PET-OMat-S (machine-learned potential) predicts that FeHfSc2 (space group P4/mmm) has a heat of formation of 0.01 eV per atom.
LAK gives O4TiV (space group P-421m) (biaxial ε_∥ = +1%, (001) plane) a density of electronic states g(E) within roughly 0.4 eV on either side of the Fermi level of 0.365 states/eV per atom, a near-E_F spin polarization of 99.84 % and a largest atomic spin magnetic moment of 1.034 μB.
In the lab, Cl6Cs2NaY (Fm-3m) shows a volume of 30.97 Å³/atom (diffraction). GGA-PBEsol predicts that double perovskite Cl6Cs2NaY has a volume of 30.3 A^3/atom.
WC predicts that Mo2N5Zr3 (space group R-3m) (at 4 GPa) has a calculated VBM–CBM gap of 0.00 eV.
MACE-MPA-0 (machine-learned potential) predicts that face-centered cubic Ti has an elastic modulus C11 of 122.5 GPa, an elastic modulus C12 of 128.2 GPa and an elastic modulus C44 of 68.63 GPa.
r2SCAN+D3(BJ) gives I6PbSn (space group R3) a harmonic average of the effective mass of holes over crystal directions of 1.045 mₑ.
GGA-PBE gives AsNbO5 (space group P4/nmm) (under uniaxial strain of +2% in the [110] direction) a volume of 13.6 A^3/atom.
vdW-DF-C09 predicts that CaCdO4Zn2 (space group Amm2) (biaxial ε_∥ = +1.5%, (010) plane) has a volume of 14.7 A^3/atom.
rev-vdW-DF2 gives SnTe2Zn (space group P-6m2) a calculated minimum direct band gap of 0.250 eV.
r²SCAN gives GeIr3Nb3Si2Sn (space group Pm) a heat of formation of -0.39 eV per atom.
HSE06@PBE predicts that CsPt2S3 (space group R-3m) has a calculated minimum direct band gap of 2.226 eV.
GGA-PBE predicts that O3SiZn (space group R32) (under uniaxial strain of +1.2% in the [0001] direction) has an average Poisson strain of -0.218 %.
MACE-MPA-0 (machine-learned potential) predicts that Bi2LaLiO7 (space group I-4m2) (remark: without LO-TO splitting) has an ω_max(Γ) of 586 cm^-1.
GGA-PBEsol gives HfO8TiZr2 (space group Pm) a shortest Ti–X distance (X in the first shell) of 1.804 Å and a maximum distance from Ti to its first-shell neighbors of 2.012 Å.
When unstrained C2Na2Pd (P-3m1) is measured, a = 4.464 Å (powder diffraction). GGA-PBEsol predicts that C2Na2Pd (space group P-3m1) (biaxial ε_∥ = -1%, (0001) plane) has an a of 4.414 Å, a c-axis length of 5.216 Å, a D_calc of 3.329 g/cm^3, an average nearest-neighbor distance ⟨d_NN⟩ of 1.942 Å, a shortest Pd–X distance (X in the first shell) of 1.973 Å and a maximum distance from Pd to its first-shell neighbors of 1.973 Å.
PET-OMat-S (machine-learned potential) gives InAlSb2 (space group R3m) (+4.5% shear strain between [1-100] and [0001]) (remark: without LO-TO splitting) an ω_max(Γ) of 294 cm^-1.
GGA-PBE predicts that Ag3Pt (space group Pm-3m) has a Poisson's ratio (Hill) of 0.368, a longitudinal sound speed in the polycrystalline material of 3.623 km/s, a transverse wave speed c_T in a polycrystalline solid of 1.655 km/s and a Debye temperature from elastic constants of 215.0 K.
PBE0@PBE predicts that Ge2N4Si (space group Cc) (biaxial ε_∥ = -4.5%, (010) plane) has a calculated minimum direct band gap of 4.956 eV.
GGA-PBE gives N7Sc6Y (space group C2/m) a volume of 12.0 A^3/atom.
PET-OMat-S (machine-learned potential) predicts that Ga2Hf6W (space group P-62m) has a bulk modulus B_0 of 114 GPa.
GGA-PBE gives MnRh2Cu2 (space group P4/mmm) a largest atomic spin magnetic moment of 3.300 μB.
PET-OMat-S (machine-learned potential) predicts that Cd4SeTe3 (space group Pm) has a volume of 34.7 A^3/atom.
GGA-PBE gives Pb2TiRuO6 (space group P4/mmm) a density of electronic states g(E) within roughly 0.2 eV on either side of the Fermi level of 0.372 states/eV per atom.
SevenNet-0 (machine-learned potential) predicts that FeCo2 (space group P-6m2) (at 12 GPa) has a volume of 10.2 A^3/atom.